InGaAlN3 (Cm), +0.8% biaxial strain parallel to (010)
functional: DFT (r2SCAN)
longest distance from Al to its first shell of neighbours: 1.922 Å
strain normal to the (010) plane: -0.453 %

Mn2InC2 (Cmmm)
functional: AM05
remark: not the ground state
density of states within about 0.2 eV of the Fermi level: 0.561 states/eV per atom
spin polarisation near the Fermi level: -35.32 %
largest spin moment on one atom: 2.858 μB

GdAlO3 (gadolinium aluminate) (R-3c)
functional: PBEsol+U+D4
largest spin moment on one atom: 6.852 μB
lab value: GdAlO3 (Pnma): ordered moment = 6.1 μB (for Gd, below 0.83 of the Néel temperature, neutron diffraction)

ScSnTe (P4/nmm)
functional: r2SCAN-L
density of states within about 0.2 eV of the Fermi level: 0.491 states/eV per atom

Hf2ZrTa3Ti6 (Cmmm)
functional: DFT-PBEsol
bulk modulus: 123 GPa

Ti2TaCu3 (P2/m), in the Ti2TaAl3 lattice
functional: DFT-PBEsol
mean distance to the nearest neighbour: 2.772 Å
mean distance from the Cu site to its 12 nearest neighbours: 2.826 Å

BaCaGeS4 (P21/m)
functional: r2SCAN+D3(BJ)-ATM
electron effective mass: 0.80 m_e

half-Heusler YNiSb, -1.2% biaxial strain parallel to (001)
functional: DFT-PBEsol
volume: 20.2 Å³/atom
lab value: unstrained YNiSb (F-43m): volume = 20.96 Å³/atom (diffraction)